Computed values

1. CuInCl4 in P2/m, at 2 GPa: PET-OMAD-S+D3(BJ) (machine-learned potential) cell volume per atom 19.8 Å3/atom
2. B2 RuSc in Pm-3m, uniaxial [110] strain of -1.5%: SevenNet-l3i5 (machine-learned potential) cell volume per atom 16.6 Å3/atom; vs experiment: unstrained RuSc (Pm-3m): volume = 16.43 Å³/atom (diffraction)
3. Hg2Cd4SSe5 in P3m1, -0.8% biaxial strain parallel to (11-20): Stillinger-Weber (force field) cell volume per atom 27.1 Å3/atom
4. Ni3PdGe2Si2 in Pm, +1.6% biaxial strain parallel to (100): DFT-PBEsol cell volume per atom 13.4 Å3/atom